compound	space group	method	estimated energy of Ce³⁺'s 5d-4f emission [eV]
NaLiCaI4	P2/m	an estimate of Ce³⁺'s light (PBEsol ΔSCF and a learned potential's force constants, scaled to measurement)	3.12